Simulation summary

formula; space group; method; remark; formation energy [eV/atom]; experiment
AlGaSb2; Pmc21; PET-OMAD-S (machine-learned potential); -; -0.11; -
GeBi2S2Te2; R3m; PET-OMat-S (machine-learned potential); doubtful: it includes the strain energy of another functional's geometry; 0.05; -
Ru4SiGe; P-6m2; SevenNet-l3i5 (machine-learned potential); -; -0.18; -
NbWS4; P-3m1; SCAN; doubtful: it includes the strain energy of another functional's geometry; -0.97; -
AlTaO4; Cmmm; r²SCAN; -; -3.13; -
TaTiS3Te; P3m1; PBE+D3(BJ); -; -0.98; -
Cs3BrI2; I4/mmm; SevenNet-l3i5 (machine-learned potential); -; -1.73; -
Al3Ga2ScN6; P3m1; PBEsol; -; -1.20; -
Ge2ZrTiO6; Fm-3m; r²SCAN; -; -2.17; -
NiFeV6; Pm-3; PBE; -; -0.18; -
CaGa2; I41/amd; PBEsol; -; -0.50; CaGa2 (P63/mmc): formation enthalpy = -116 kJ/mol (give or take 0.05, at 298 K, by liquid-gallium solution calorimetry)
AlBNP; P-6m2; rev-vdW-DF2; -; 1.15; -
Pb2ZrSnO6; P4/mmm; PBE; -; -1.79; -
InZn2Zr; P4/mmm; PBEsol; -; -0.33; -
VBiO4; Cmmm; PBE; -; -1.65; -
Zn6S5Se; P-4m2; revTPSS; doubtful: it includes the strain energy of another functional's geometry; -0.71; -
TiAs; P63/mmc; PBEsol; -; -0.98; -
Ta2AlLaO8; P2; PBEsol; doubtful: it includes the strain energy of another functional's geometry; -2.99; -
ZnNi9Co2O16; P-4m2; PBE+U; -; -1.16; -
CoIrSr2O6; I4/m; revTPSS; doubtful: it includes the strain energy of another functional's geometry; -1.69; -
Sn4Co9Tm; I4/mcm; PBE; -; -0.02; -
Zn2Ca5O7; C2/m; WC; doubtful: it includes the strain energy of another functional's geometry; -2.77; -
Mg3InAlO6; R3m; RPBE; doubtful: it includes the strain energy of another functional's geometry; -2.41; -
Ru2TaTi; P4/mmm; PBEsol; -; -0.53; -
cubic NaGeI3; -; PET-OMat-S (machine-learned potential); -; -0.66; -
TiHf2SiO8; I-4m2; PBEsol; -; -3.31; -
Pd4GeHf; P-6m2; PBE+rVV10L; doubtful: it includes the strain energy of another functional's geometry; -0.52; -
Zn5PbSe6; P3m1; MACE-MPA-0 (machine-learned potential); -; -0.65; -
pyrite-type PtAs2; -; PBE; -; -0.52; formation enthalpy = -175.7 kJ/mol (powder, 298 K, torsion effusion decomposition pressures)
wurtzite GaP; P63mc; PET-MAD-S 1.6 (machine-learned potential); -; -0.51; GaP (F-43m): formation enthalpy = -100 kJ/mol (298 K, thermochemical tables)
Co4NbTa; P-6m2; PBE; -; -0.19; -
hexagonal YH3O3; P63/m; PBE; -; -1.95; formation enthalpy = -1435 kJ/mol, or -2.125 eV/atom (298 K)